Compound	Symmetry	System	Theory	Remark	Result	measured
Sc$_{2}$AlN$_{3}$	#139	under uniaxial strain of +2.25% in the [001] direction, other dimensions fixed	DFT-r2SCAN	-	energy relative to the unstrained cell 5.910 meV/atom; uniaxial stress, positive in tension 8.005 GPa	-
Pt$_{4}$S$_{3}$Se$_{3}$Te$_{2}$	#156	-	rVV10	-	volume 22.8 Å³ per atom	-
ScIn$_{2}$AlN$_{4}$	#38	at 12 GPa	PET-MAD-S 1.6 (machine-learned potential)	-	mean lattice thermal conductivity at 300 K 59.55 W/(m K); mean lattice thermal conductivity at 300 K with a single isotope of each element 59.96 W/(m K)	-
TaSi$_{5}$C$_{6}$	#156	-	vdW-DF3-opt1	-	energy of formation -0.15 eV per atom	-
barium trisulfide (BaS$_{3}$)	#113	-	DFT-HSE06	-	volume 25.0 Å³ per atom	BaS3 (P21212): volume 24.16 Å³/atom (diffraction)
Ni$_{6}$In$_{5}$Sn	#155	-	DFT-r2SCAN	-	density of states within about 0.4 eV of the Fermi level 0.508 states/eV per atom; highest zone-centre vibration of the computed cell 227.0 cm⁻¹; energy of mixing from NiSn and NiIn in the P63/mmc structure -3.479 meV/atom	-
Tl$_{2}$ZrBr$_{6}$	#12	-	M05-2X	-	calculated smallest direct gap 6.469 eV	-
YScGa$_{2}$N$_{4}$	#12	-	MACE-MPA-0 (machine-learned potential)	doubtful: the cell is unstable against strain in DFT	shear modulus (Hill average) 50.29 GPa; Young's modulus (Hill average) 133.4 GPa; Poisson's ratio (Hill average) 0.326; longitudinal speed of sound in a polycrystal 5.856 km/s; transverse speed of sound in a polycrystal 2.974 km/s; elastic Debye temperature 433.2 K	-
RhAl$_{3}$S$_{6}$	#148	uniaxial [0001] strain of +1.6%	PET-OMat-S (machine-learned potential)	-	volume 18.0 Å³ per atom	-
stannite Cu$_{2}$HgSiTe$_{4}$	-	uniaxial [100] strain of +1.6%	DFT (LDA)	doubtful: differences from other cells or methods may come from unequal k-meshes, smearings or other settings	lowest optical phonon at the zone centre (negative if imaginary) 37.92 cm⁻¹	-
Hf$_{2}$SnS$_{4}$Se$_{2}$	#8	-	HSE06+D3(BJ)	-	volume 22.4 Å³ per atom	-
TiFe$_{2}$Co$_{2}$Au	#44	biaxially strained by +1% in the (001) plane	DFT-PBEsol	doubtful	lowest optical phonon at the zone centre (negative if imaginary) 126.3 cm⁻¹	-